Calculated properties

Formula & Space group & experiment & Functional & Result \\
\hline
WTi2B2 & P4/mbm, no. 127 & - & DFT (r2SCAN) & density of states within about 0.2 eV of the Fermi energy 0.409 states/eV per atom; Voigt–Reuss–Hill shear modulus 178.4 GPa; E_VRH 428.8 GPa; stiffness matrix element C11 500.7 GPa; stiffness matrix element C12 126.0 GPa; stiffness matrix element C13 123.5 GPa \\
GaInPAs & Pmm2, no. 25 & - & DFT (r2SCAN) & volume per atom 24.2 Å³ per atom \\
Al4NiFeRu2 & P4mm, no. 99 & - & DFT (PBEsol) & stiffness matrix element C13 140.4 GPa; stiffness matrix element C33 324.3 GPa; stiffness matrix element C44 129.1 GPa; maximum site-projected spin moment 0.515 Bohr magnetons; Poisson's ratio (Voigt–Reuss–Hill average) 0.266; longitudinal sound velocity v_l (polycrystalline) 6.954 km s⁻¹ \\
naphthalene (C10H8) & - & a = 5.708, b = 9.068, c = 14.421 Å (single crystal, 173 K, single-crystal X-ray diffraction, on the paper's own axes) & HSE06+D3 & lattice constant a 7.863 Å; b-axis lattice constant 5.918 Å; lattice constant c 8.144 Å; crystallographic density D_x 1.240 g/cm^3; avg. NN distance r_NN 1.120 Å; angle β between the conventional lattice vectors a and c 115.1 deg \\
EuC2 & C2/c, no. 15 & - & PET-OMat-S (machine-learned potential) & volume per atom 16.8 Å³ per atom \\
WLuF6 & Fm-3m, no. 225 & - & optB88-vdW & Poisson's ratio (Voigt–Reuss–Hill average) 0.375 \\
hexagonal Co2Ge & P63/mmc & - & DFT (PBEsol) & density of states within about 0.2 eV of the Fermi energy 1.010 states/eV per atom \\
Cu3CoTi4 & Pmm2, no. 25 & - & DFT (r2SCAN) & density of states within about 0.2 eV of the Fermi energy 0.772 states/eV per atom; spin polarization around the Fermi energy 38.89 %; maximum site-projected spin moment 0.661 Bohr magnetons \\